First-principles data

Within DFT (PBEsol), CsKSc2Te4 (C2/m) is found to have a volume of 33.1 Å^3/atom.

Within SOGGA, Ag substituting for Pd in Sc4RhPd2Ga (R-3m) (1 in 8) is found to have a density of states N(E) averaged over approximately E_F ± 0.4 eV of 0.641 states/eV per atom.

Within optB88-vdW, the (10-10) surface of PtAl4Si (R-3m) (4.9 Å film) is found to have a work function Φ of 4.44 eV.

A (010) film of AuAsTe (about 8 Å thick (on the ordered crystal's own axes), with Sb for the outermost As) was studied in HSE06 hybrid DFT, where its work function Φ equals 4.50 eV.

A neutral O vacancy (site 4 of 4) in TeSO4 (Cc) (24-atom cell, from the pure elements) was studied in HSE06 hybrid DFT, where its defect formation enthalpy ΔH_f equals 2.46 eV.

Ba3RaF8 (Pm-3m) was studied in HSE06 hybrid DFT, where its shear modulus (VRH average) equals 24.80 GPa, its Young's modulus (Voigt–Reuss–Hill average) equals 64.85 GPa, its energy of mixing ΔE_mix (reference states: RaF2 and BaF2, both in space group Fm-3m) equals 2.451 meV per atom, its isotropic Poisson ratio (VRH) equals 0.307, its aggregate compressional wave velocity V_P equals 4.080 km/s and its v_t (polycrystal) equals 2.151 km/s.

Within r2SCAN meta-GGA, Zr2PtGe2 (C2/m) is found to have a density of states N(E) averaged over approximately E_F ± 0.2 eV of 0.416 states/eV per atom.

VRh (P4/mmm) was studied in r2SCAN meta-GGA, where its volume equals 13.4 Å^3/atom. Measurements on VRh (P4/mmm) find a volume of 13.58 Å³/atom (diffraction).

Au2HgSiSTe3 (Cm) was studied in PET-OMat-S (machine-learned potential), where its highest zone-center phonon frequency of the computed cell equals 470.2 1/cm.

Al2O3 (001) (P2_1/c) (10.1 Å film) was studied in HSE06 hybrid DFT, where its calculated E_g (direct) equals 4.575 eV. When bulk Al2O3 (hR10, R-3c) is measured, the band gap is 8.7 eV (ceramic, >99% purity).

Within HSE06 hybrid DFT, Fe3C (R-3c) is found to have a maximum local spin moment of 2.553 μ_B.

A neutral vacant Si site (VSi) in Fe3Co4Si (I4/mmm) (32-atom cell, from the pure elements) was studied in r2SCAN meta-GGA (remark: doubtful), where its defect formation enthalpy ΔH_f equals 3.13 eV.

Within HSE06 hybrid DFT, Au substituting for V in tetragonal LaVO4 (I41/amd) (1 in 6) is found to have a calculated largest energy gap near the Fermi level of 1.560 eV, a calculated energy of the lowest unoccupied state relative to the highest occupied state of 1.560 eV, a total spin magnetic moment of the cell of 2 μ_B and a maximum local spin moment of 0.391 μ_B. As measured, undoped LaVO4 (monoclinic monazite, P21/c) has a band gap of 3.4 eV (powder, 300 K, diffuse reflectance).

A Pb-on-In substitution (PbIn) in MgRh3In2 (P4/mmm) (1 in 8) was studied in r2SCAN meta-GGA, where its energy of substitution equals 1.24 eV.

Within r2SCAN meta-GGA, Nb4SnC2S (11-20) (P-6m2) (8.1 Å film) is found to have an average distance from each atom to its closest neighbor of 2.284 Å, an extent of the slab's atomic coordinates along the surface normal of 7.154 Å and a closest atom–atom distance of 2.064 Å.

Within PET-OMAD-S (machine-learned potential), Hf3RhCu2 (P4/mmm) is found to have an E_form of -0.35 eV per atom.

Within SOGGA, Au substituting for Rh in MnRh (Pm-3m) (1 in 16) is found to have a density of states N(E) averaged over approximately E_F ± 0.4 eV of 0.752 states/eV per atom, a spin polarisation near the Fermi level of 61.86 %, a total spin magnetic moment of the cell of 66.4 μ_B and a maximum local spin moment of 3.489 μ_B.

Within DFT (PBEsol), a neutral vacant N site (VN) in KAg3CdC6N6 (P312) (34-atom cell) is found to have a mean outward relaxation of the nearest neighbours around the defect of -0.192 Å and a largest displacement magnitude among host-lattice atoms of 1.117 Å.

Within DFT (PBEsol), a neutral Te-on-Bi antisite defect (TeBi) (next to 2 Se and 4 Te) in a sheet of Bi2Sb4SeTe8 (30-atom cell) (remark: doubtful) is found to have a work function Φ of 4.51 eV.

A Pb-on-Sb substitution (PbSb) in Ti4AuSbN2 (P-6m2) (1 in 4) was studied in HSE06 hybrid DFT, where its density of states N(E) averaged over approximately E_F ± 0.4 eV equals 0.534 states/eV per atom.

An Ag-on-Mo substitution (AgMo) in Mo2C (P-31m) (1 in 18) was studied in HSE06 hybrid DFT, where its energy of substitution equals 2.59 eV.

Ba2AgAuAs2 (11-20) (P-6m2) (4.5 Å film) was studied in r2SCAN meta-GGA, where its calculated E_g (direct) equals 0.846 eV.

Within r2SCAN meta-GGA, TiNb2Ru6Al3 (001) (Immm) (12.9 Å film) is found to have a work function Φ of 4.54 eV.

Ta2Mo3 (R-3m) was studied in DFT (PBEsol), where its volume equals 16.2 Å^3/atom.

Within DFT (PBEsol), Pt3Ni2Al (Cmmm) is found to have a unit-cell edge length a of 3.857 Å, a b-axis length of 11.59 Å, a c of 7.095 Å, a mass density of 15.28 g/cm^3, an average distance from each atom to its closest neighbor of 2.589 Å and a closest atom–atom distance of 2.573 Å.

Within DFT (PBEsol), YNi4Ga2Al (R-3m) is found to have a volume of 14.0 Å^3/atom.

La6P5S (C2/m) was studied in r2SCAN+D4, where its density of states N(E) averaged over approximately E_F ± 0.4 eV equals 0.200 states/eV per atom.

Within DFT (PBEsol), TiPdGe (P-62m) is found to have a density of states N(E) averaged over approximately E_F ± 0.4 eV of 0.634 states/eV per atom.

Within r2SCAN meta-GGA, RhCoCuAl3 (C2) is found to have a unit-cell edge length a of 4.149 Å, a b-axis length of 12.48 Å and a c of 2.901 Å.

Within r2SCAN+SOC, a P-on-S substitution (PS) (next to 5 Cd and 1 Sn) in Cd3SnS4 (P4/mmm) (1 in 16) (remark: doubtful: it includes the strain energy of another functional's geometry) is found to have an energy of substitution of 1.40 eV.

A neutral H interstitial in Zr5C3N2 (R-3m) (40-atom cell, from the pure elements) was studied in PET-MAD-S 1.6 (machine-learned potential), where its defect formation enthalpy ΔH_f equals 0.96 eV.

A sheet of H2CoO2 (P-3m1) (4 layers) was studied in r2SCAN+rVV10, where its calculated VBM–CBM gap equals 0.00 eV.